Computed values

According to GW (G0W0 from PBE), B2 CsCl has a calculated band-gap energy of 7.47 eV. Measurements on it find a band gap of 8.4 eV (approximate, exciton absorption not clearly separated, optical absorption).

According to PW91, GaAl3O6 (Cm) (-0.8% uniaxial strain along [001]) has a calculated band-gap energy of 3.53 eV. When GaAl3O6 (alloy, R-3c) is measured, the band gap is 7.88 eV (film, XPS energy-loss onset).

At the HSE06@PBE level, GaAl₂Sb₃ (P3m1) shows a calculated band-gap energy of 1.13 eV.

At the PBE0@PBE level, Ga₃AlP₄ (Pmm2) (+3.38% [100]/[010] shear strain) shows a calculated band-gap energy of 2.70 eV.

At the r2SCAN level, LiTl2Bi3Se6 (C2/m) (+1.5% biaxial strain in the (010) plane) shows a calculated band-gap energy of 0.71 eV.

According to PW91, Cd₄Te₃Se (P-43m) (under biaxial strain of +1.5% in the (111) plane) has a calculated band-gap energy of 0.53 eV.

According to PBE, Nb₃W₂Mo (P3m1) (-1.6% axial strain in the [11-20] direction) has a calculated band-gap energy of 0.00 eV.

According to GW (G0W0 from LDA), PbTiO₃ (R3m) has a calculated band-gap energy of 3.58 eV.

At the HSE06@PBE level, NaHZnSiO₄ (P2₁2₁2₁) shows a calculated band-gap energy of 5.42 eV.

According to GW (G0W0 from PBE), CdZnS2 (P63mc) has a calculated band-gap energy of 2.31 eV.

At the LDA level, Rb₂SeCl₃I₃ (R3m) shows a calculated band-gap energy of 1.21 eV.

According to PBEsol, Ru₄GeSi₃ (R3) (-1.5% axial strain in the [0001] direction) has a calculated band-gap energy of 0.16 eV.

At the GW (G0W0 from PBE) level, Mo₂SSe₂Te (Pm) (-2% axial strain in the [010] direction) shows a calculated band-gap energy of 1.02 eV.

At the PBEsol level, Be₂ZnCdO₄ (Pm) (-1.5% axial strain in the [100] direction) shows a calculated band-gap energy of 1.42 eV.

At the LAK level, Sr₂ZrSnO₆ (I4/m) shows a calculated band-gap energy of 5.07 eV.

According to GFN1-xTB (tight binding), W₃PtS₅Se₃ (P3m1) has a calculated band-gap energy of 0.00 eV.

According to HSE06@PBE, YTaO₄ (P-4m2) (external pressure of 3 GPa) has a calculated band-gap energy of 4.34 eV. In the lab, YTaO4 (phase not stated) at ambient pressure shows an optical gap of 5.1 eV (absorbance spectrum).

At the HSE06+D3(BJ) level, BiSbSeTe₂ (P2₁/m) (+2.4% biaxial strain in (010), no Poisson relaxation) shows a calculated band-gap energy of 0.43 eV.

At the GW (G0W0 from PBE) level, Ta2O5 (Cmmm) (started as P2/m) shows a calculated band-gap energy of 3.44 eV. Experimentally, Ta2O5 (phase not stated) has a band gap of 4.0 eV.

At the PBE level, ScCd₂ (Fd-3m) shows a calculated band-gap energy of 0.00 eV.

At the HSE06 level, Cu4In3GaO8 (P2/m) shows a calculated band-gap energy of 1.76 eV.

According to PBEsol, half-Heusler YbNiSb (under biaxial strain of +2.4% in the (001) plane) (remark: 4f levels left out) has a calculated band-gap energy of 0.00 eV.

At the GW (G0W0 from PBE) level, rutile (TiO₂) shows a calculated band-gap energy of 3.15 eV. Measurements on TiO2 (P42/mnm) find a band gap of 3.03 eV (rutile, direct forbidden).

At the PBE level, BaAg₂ZrTe₄ (Cmm2) (external pressure of 2 GPa) shows a calculated band-gap energy of 0.97 eV.

At the LDA level, NbSi₂O₆ (C222) shows a calculated band-gap energy of 0.00 eV.

At the GW (G0W0 from PBE) level, alpha-LiGaO₂ (-1.5% strain along [0001], no Poisson relaxation) shows a calculated band-gap energy of 6.19 eV. Measurements on unstrained LiGaO2 (orthorhombic, Pna21) find a band gap of 5.6 eV.

According to PBE+D3, HgZnSe₂ (P3m1) has a calculated band-gap energy of 0.00 eV.

At the HSE06@PBE level, BiAlO₃ (R3m) shows a calculated band-gap energy of 4.02 eV.

At the LDA level, Al2AsSb (P3m1) shows a calculated band-gap energy of 0.41 eV.

According to LDA, a sheet of WSeTe (+2.25% uniaxial strain along a shortest lattice vector) has a calculated band-gap energy of 1.42 eV.

At the RPBE level, Cd₅Se₂Te₃ (I-4m2) (+1.2% [110]/[001] shear strain) shows a calculated band-gap energy of 0.70 eV. As measured, unstrained CdSe0.4Te0.6 (alloy) has a band gap of 1.32 eV (minimum of gap versus composition).

According to GW (G0W0 from PBEsol), WMoS₂Se₂ (P3m1) (+2% strain along [11-20], no Poisson relaxation) has a calculated band-gap energy of 1.14 eV. Measurements on WMoS2Se2 (alloy, P63/mmc) find an optical gap of 1.74 eV (nanostructure, UV-Vis absorbance).